[MACE-MPA-0 (machine-learned potential)] Zn₅S₂SeTe₂ (C222₁, No. 20): atomic volume = 25 A^3/atom
[EAM (force field)] FeSi-type AlPt, at 9 GPa: atomic volume = 15 A^3/atom
[PET-MAD-S 1.6 (machine-learned potential)] ZnCd₃S₃Se (Pm, No. 6), uniaxial [010] strain of +1.5%: atomic volume = 25 A^3/atom
[rVV10] Sn₂W₂S₆TeSe (P3m1, No. 156): atomic volume = 23 A^3/atom
[SevenNet-l3i5+D3(BJ) (machine-learned potential)] Si2COS (Cc), -2.4% uniaxial strain along [010]: atomic volume = 15 A^3/atom
[PBEsol] GeSi₅ (Imm2, No. 44): atomic volume = 21 A^3/atom
[MACE-MPA-0 (machine-learned potential)] L12 Ni₃Cu, at 8 GPa: atomic volume = 11 A^3/atom
[PBE] CoVAs (Pnma, No. 62): atomic volume = 13 A^3/atom
[r2SCAN] cubic WO₃: atomic volume = 14 A^3/atom; vs observed: WO3 (P21/c): volume 13.22 Å³/atom (diffraction)
[LDA] YScN₂ (P4/mmm, No. 123): atomic volume = 13 A^3/atom
[rev-vdW-DF2] W₃TaS₇Se (P3m1, No. 156), +1.5% equibiaxial strain in (0001): atomic volume = 19 A^3/atom
[PBE+U] MoNi₂O₆ (P4₂/mnm, No. 136): atomic volume = 11 A^3/atom
[PBE] TaAg3 (Pm-3m), +3% uniaxial strain along [111]: atomic volume = 18 A^3/atom
[PBEsol] L10 FeNi (P4/mmm, No. 123): atomic volume = 11 A^3/atom; vs observed: volume 11.49 Å³/atom (diffraction)
[PET-OMAD-S (machine-learned potential)] GeSiC (P3m1, No. 156): atomic volume = 14 A^3/atom
[PBE] AlInSb₂ (R3m, No. 160), at 2 GPa: atomic volume = 32 A^3/atom